DFT results

* ordered Sc₀.₁₂₅Ga₀.₁₂₅Al₀.₇₅N (space group #12), +1.5% isotropic strain within the (100) plane: PBEsol mean atomic volume 9.0 A^3/atom
* Al₅NiCo₄ (space group #83), (001) biaxial strain, ε_∥ = -3.6%, ε_⊥ = 0: PBEsol D(E) averaged from about 0.2 eV below to about 0.2 eV above E_F 0.572 states/eV per atom, largest on-site spin moment 0.000 μB
* LuYLa₂O₆ (space group #6), +0.8% isotropic strain within the (100) plane: PBE conduction-band effective mass 1.41 m₀
* Fe₃Cr₃Ge₂ (space group #38): PBE magnetic moment per atom 0.76 Bohr magnetons per atom
* C40 NbSi₂: PET-OMat-S (machine-learned potential) mean atomic volume 14.8 A^3/atom; vs measured: volume 14.60 Å³/atom (diffraction)
* cubic GaP: GW (G0W0 from PBE) calculated direct gap E_g,dir 2.446 eV; vs measured: smallest direct gap 2.78 eV (zincblende, 300 K)
* ordered Hf₀.₅Zr₀.₅Se₂ (space group #115): PET-MAD-S 1.6+D3(BJ) (machine-learned potential) mean atomic volume 23.9 A^3/atom
* Fe₂GdGe₂ (space group #139): PET-OMat-S (machine-learned potential) bulk elastic modulus 105 GPa
* K₂ClF (space group #123): PBE (remark: doubtful) hole conductivity effective mass (directional harmonic mean) 4.517 m₀
* ReV₂NbZr₂ (space group #12), -3% isotropic strain within the (010) plane: PBE D(E) averaged from about 0.2 eV below to about 0.2 eV above E_F 1.087 states/eV per atom, strain energy per atom 25.59 meV per atom, average in-plane stress (σ_xx + σ_yy)/2 (tensile > 0) -8.126 GPa
* AlN (space group #225), at 6 gigapascals: PBEsol lattice constant a 4.016 Å, density 4.205 g cm⁻³, mean nearest-neighbor separation 2.008 Å, shortest N–neighbor distance in the first coordination shell 2.008 Å, longest N bond length in the first coordination shell 2.008 Å, ΔV/V_0 -2.155 %; vs measured: AlN (point group 6mm, P63mc) at ambient pressure: density 3.26 g/cm³; AlN (rocksalt, Fm-3m) at ambient pressure: a = 4.04 Å
* CuPt₂ (space group #140): PBE D(E) averaged from about 0.2 eV below to about 0.2 eV above E_F 1.063 states/eV per atom
* NiIrGeSi (space group #26), ε_[001] = +3.6%, uniaxial: r²SCAN lattice constant a 3.290 Å, unit-cell parameter b 6.016 Å, length of lattice vector c 5.604 Å, density 10.53 g cm⁻³, mean nearest-neighbor separation 2.374 Å, shortest Ge–neighbor distance in the first coordination shell 2.344 Å
* ordered Hg₀.₅Zn₀.₅S (space group #164): PBEsol+D3(BJ) (remark: doubtful: it relaxed to a cell whose proportions differ from the given one's by over 8%) frequency of the lowest Γ-point optical mode (negative values denote imaginary frequencies) -62.16 1/cm
* Ba2ZrPbO6 (space group P4/mmm), +2.4% biaxial strain in the (001) plane, other dimensions held: AM05 (remark: doubtful: the gap is so narrow that the bands may be crossed or inverted) calculated direct gap E_g,dir 0.437 eV
* β-Li3PO4 (space group Pmn21): PBEsol conduction-band effective mass 0.61 m₀
* NbP (space group #194), at the lattice parameters of VP: PBE calculated band-gap energy 0.00 eV; vs measured: unstrained NbP (non-centrosymmetric tetragonal, I41md): band gap 0 eV (metallic, no gap)
* WNb₂Ta₂Ge₅ (space group #166): PBEsol D(E) averaged from about 0.2 eV below to about 0.2 eV above E_F 0.722 states/eV per atom
* NiPt₃Ti₄Ge₄ (space group #160): r²SCAN hole conductivity effective mass (directional harmonic mean) 0.735 m₀
* NbTa₂C₃ (space group #164): LDA mean atomic volume 10.8 A^3/atom
* Mn₂K₂RbF₇ (space group #139), +1.5% isotropic strain within the (001) plane: PBE (remark: not the ground state) magnetic moment per atom 0.83 Bohr magnetons per atom
* In3Pb (space group Cmmm): PET-OMAD-S (machine-learned potential) (remark: doubtful; without LO-TO splitting) highest-frequency Γ mode without LO–TO splitting 104 1/cm
* TiHfN (space group #65), -3% isotropic strain within the (010) plane: PBE lattice constant a 6.825 Å, unit-cell parameter b 7.678 Å, length of lattice vector c 3.057 Å, density 9.965 g cm⁻³, mean nearest-neighbor separation 2.106 Å, shortest N–neighbor distance in the first coordination shell 2.047 Å
* BaSrMo2O6 (space group P4/mmm), -1.2% biaxial strain in the (001) plane: PBE D(E) averaged from about 0.2 eV below to about 0.2 eV above E_F 0.371 states/eV per atom, strain energy per atom 4.859 meV per atom, average in-plane stress (σ_xx + σ_yy)/2 (tensile > 0) -4.940 GPa